DFT results

When Ba2MnS3 (Pnma) is measured, the volume is 26.93 Å³/atom (diffraction). Calculations on Ba2MnS3 in No. 174 with SevenNet-0 (machine-learned potential) (remark: doubtful: it relaxed to a cell whose proportions differ from the given one's by over 8%) yield a V/N of 37.7 Å³/atom.
With r²SCAN+SOC, we obtain for Pt7Ag in No. 225 a V/N of 15.4 Å³/atom.
Calculations on Al2SeS in No. 187 ((0001) biaxial strain, ε = -0.75%) with PET-OMAD-S+D3(BJ) (machine-learned potential) yield a V/N of 21.7 Å³/atom.
With PET-OMAD-S (machine-learned potential), we obtain for GeBiGaTe4 in No. 3 a V/N of 30.8 Å³/atom.
Calculations on AuO2 in No. 69 with r²SCAN+rVV10 yield a V/N of 15.6 Å³/atom.
With PET-OMat-S (machine-learned potential), we obtain for BaPd2As2 in P4/mmm (remark: doubtful: it relaxed to a cell whose proportions differ from the given one's by over 8%) a V/N of 22.8 Å³/atom.
Calculations on CdSnN2 in R3m with DFT (PBEsol) yield a V/N of 15.7 Å³/atom.
Calculations on MgZn5O6 in No. 115 with SevenNet-l3i5 (machine-learned potential) yield a V/N of 12.4 Å³/atom.
With MACE-MPA-0 (machine-learned potential), we obtain for NaLaRu2O6 in Imm2 a V/N of 12.0 Å³/atom.
As measured, ZnS (P63mc) has a volume of 19.76 Å³/atom (10-layer polytype, diffraction). Calculations on 10H-ZnS with PET-MAD-S 1.6+D3(BJ) (machine-learned potential) yield a V/N of 19.3 Å³/atom.
With RPBE, we obtain for Lu2HfSiO7 in No. 8 a V/N of 14.8 Å³/atom.
As measured, CdAg (Pm-3m) has a volume of 18.46 Å³/atom (diffraction). With SevenNet-0 (machine-learned potential), we obtain for CdAg in No. 221 a V/N of 19.7 Å³/atom.
Calculations on Y2SiGeO7 in No. 8 (-3% axial strain in the [010] direction) with DFT (PBEsol) yield a V/N of 13.3 Å³/atom.
Calculations on Sr3ZrSn2O9 in Pmm2 with r2SCAN meta-GGA (remark: doubtful) yield a V/N of 13.7 Å³/atom.
Calculations on HfWO5 in No. 51 (at 10 gigapascals) with WC yield a V/N of 12.0 Å³/atom.
Calculations on Sn4S5Se3 in No. 156 ((0001) biaxial strain, ε = +1%) with PET-OMat-S+D3(BJ) (machine-learned potential) yield a V/N of 24.1 Å³/atom.
Calculations on Ta2S5 in C2/m with PET-OMAD-S (machine-learned potential) (remark: doubtful: it relaxed to a cell whose proportions differ from the given one's by over 8%) yield a V/N of 23.9 Å³/atom.
Calculations on Ru4PbSi3 in No. 146 with DFT (PBEsol) yield a V/N of 14.4 Å³/atom.
In the lab, unstrained InSb (F-43m) shows a volume of 34.12 Å³/atom (diffraction). With PET-OMat-S (machine-learned potential), we obtain for InSb-I ((111) biaxial strain, ε = -1%) a V/N of 36.0 Å³/atom.
With SevenNet-l3i5 (machine-learned potential), we obtain for GaAlNP in No. 156 a V/N of 15.5 Å³/atom.
Measurements on unstrained Be2C (Fm-3m) find a volume of 6.77 Å³/atom (diffraction). With CHGNet 0.3.0 (machine-learned potential), we obtain for Be2C in Fm-3m (+3% uniaxial strain along [110]) a V/N of 6.8 Å³/atom.
With DFT (PBE), we obtain for Mn3FeAs4 in No. 6 a V/N of 14.1 Å³/atom.
Calculations on W3Mo2 in Fmmm (-3.6% biaxial strain in the (100) plane) with DFT (PBEsol) yield a V/N of 14.9 Å³/atom.
With DFT (PBEsol), we obtain for VCr3B3C in No. 38 ((001) biaxial strain, ε = -1.6%) a V/N of 8.0 Å³/atom.
With PET-OMat-S (machine-learned potential), we obtain for HfZrN2 in No. 187 a V/N of 11.9 Å³/atom.
Calculations on HgZnSn2O6 in No. 146 with PET-OMAD-S (machine-learned potential) yield a V/N of 12.3 Å³/atom.
Calculations on GaAl2PAs2 in No. 156 ((0001) biaxial strain, ε = +2%) with PET-OMat-S (machine-learned potential) yield a V/N of 23.4 Å³/atom.
Measurements on NiTa2O6 (P42/mnm) find a volume of 11.33 Å³/atom (diffraction). Calculations on NiTa2O6 in P42/mnm (spins alternating (001) planes) with DFT-LDA yield a V/N of 10.9 Å³/atom.
With r2SCAN meta-GGA, we obtain for HfWN in No. 8 a V/N of 13.4 Å³/atom.
Calculations on Y4O3S3 in No. 10 with DFT (PBEsol) yield a V/N of 18.1 Å³/atom.
Calculations on MgZnO2 in No. 166 (+1% axial strain in the [0001] direction) with MACE-MPA-0 (machine-learned potential) yield a V/N of 10.0 Å³/atom.
Calculations on Ge2Sc2Te5 in No. 164 with PET-OMat-S (machine-learned potential) yield a V/N of 30.2 Å³/atom.